DFT results

Q: What does PET-OMat-S (machine-learned potential) give for Pb5S2Se2Te in R3m (remark: without LO-TO splitting)?
A: The highest zone-center phonon frequency is 209 cm⁻¹.

Task: estimate the DFT (PBEsol) result for BaCuInSn₂ in Imm2, No. 44 (remark: without LO-TO splitting).
Answer: highest zone-center phonon frequency 178 cm⁻¹

Task: estimate the HSE06 hybrid DFT result for CaReF₆ in R3̄, No. 148 (remark: without LO-TO splitting).
Answer: highest zone-center phonon frequency 666 cm⁻¹

Task: estimate the rVV10 result for V3S2 in I4/mmm (at 1.5 GPa) (remark: without LO-TO splitting).
Answer: highest zone-center phonon frequency 395 cm⁻¹

Q: What does PET-OMat-S (machine-learned potential) give for WCu₄ in R3̄m, No. 166 (remark: without LO-TO splitting)?
A: The highest zone-center phonon frequency is 240 cm⁻¹.

Q: What does DFT (PBEsol) give for L12 Fe₃Ge (under uniaxial strain of -3% in the [111] direction, other dimensions fixed) (remark: without LO-TO splitting)?
A: The highest zone-center phonon frequency is 313 cm⁻¹.

Q: What does DFT (PBEsol) give for NaAgIn₂S₂Te₂ in C2, No. 5 (remark: without LO-TO splitting)?
A: The highest zone-center phonon frequency is 302 cm⁻¹.

Task: estimate the SevenNet-0 (machine-learned potential) result for Ga₆P₂As₃Sb in P4̄m2, No. 115 (+2% biaxial strain parallel to (001)) (remark: without LO-TO splitting).
Answer: highest zone-center phonon frequency 314 cm⁻¹

Task: estimate the SevenNet-0 (machine-learned potential) result for Ti2Pt2Ni2InAl in P-4m2 (remark: without LO-TO splitting).
Answer: highest zone-center phonon frequency 285 cm⁻¹

Task: estimate the CHGNet 0.3.0 (machine-learned potential) result for Sc2HfWO in P4/mmm (remark: without LO-TO splitting).
Answer: highest zone-center phonon frequency 259 cm⁻¹

Q: What does r2SCAN meta-GGA give for Pt₄Sb in I4/m, No. 87 (remark: without LO-TO splitting)?
A: The highest zone-center phonon frequency is 158 cm⁻¹.

Task: estimate the HISS result for CdAl₄Sb₄S in R3m, No. 160 (remark: without LO-TO splitting).
Answer: highest zone-center phonon frequency 452 cm⁻¹

Q: What does SevenNet-l3i5 (machine-learned potential) give for VCrPt₄ in Pmmm, No. 47 (-3% axial strain in the [010] direction) (remark: without LO-TO splitting)?
A: The highest zone-center phonon frequency is 252 cm⁻¹.

Task: estimate the rVV10 result for OBr₂ in I4₁/amd, No. 141 (remark: without LO-TO splitting).
Answer: highest zone-center phonon frequency 438 cm⁻¹

Task: estimate the DFT (PBEsol) result for CaMgS₂ in Cmcm, No. 63 (remark: without LO-TO splitting).
Answer: highest zone-center phonon frequency 374 cm⁻¹

Task: estimate the r2SCAN meta-GGA result for Li₂AgAsS₄ in I4̄2m, No. 121 (+3% biaxial strain parallel to (100)) (remark: without LO-TO splitting).
Answer: highest zone-center phonon frequency 390 cm⁻¹

Q: What does DFT (PBEsol) give for MnCo in Cmmm, No. 65 (remark: not the ground state; doubtful; without LO-TO splitting)?
A: The highest zone-center phonon frequency is 278 cm⁻¹.

Task: estimate the MACE-MPA-0 (machine-learned potential) result for LaZnSi in Imma (remark: without LO-TO splitting).
Answer: highest zone-center phonon frequency 345 cm⁻¹

Task: estimate the SevenNet-l3i5 (machine-learned potential) result for CaPdAg₄ in F4̄3m, No. 216 (remark: without LO-TO splitting).
Answer: highest zone-center phonon frequency 236 cm⁻¹

Task: estimate the Tersoff (force field) result for BeO in P42/mnm (+2% uniaxial strain along [110], other dimensions held) (remark: doubtful: the cell isn't fully relaxed; without LO-TO splitting).
Answer: highest zone-center phonon frequency 1945 cm⁻¹
When unstrained BeO (bromellite, P63mc) is measured, the highest zone-centre phonon is 1097 cm⁻¹ (Raman).

Q: What does DFT (PBEsol) give for Na3InP2 in Ibam (-3% biaxial strain in the (001) plane) (remark: without LO-TO splitting)?
A: The highest zone-center phonon frequency is 292 cm⁻¹.

Task: estimate the r2SCAN meta-GGA result for carborundum in Imm2, No. 44 (at a pressure of 16 GPa) (remark: without LO-TO splitting).
Answer: highest zone-center phonon frequency 987 cm⁻¹
As measured, SiC (3-layer polytype, F-43m) at ambient pressure has a highest zone-centre phonon of 795 cm⁻¹ (Raman).

Task: estimate the DFT (PBEsol) result for Co₂RuSn in Fm3̄m, No. 225 (remark: without LO-TO splitting).
Answer: highest zone-center phonon frequency 225 cm⁻¹

Q: What does r2SCAN meta-GGA give for MgNb₂O₅ in Cmcm, No. 63 (remark: without LO-TO splitting)?
A: The highest zone-center phonon frequency is 931 cm⁻¹.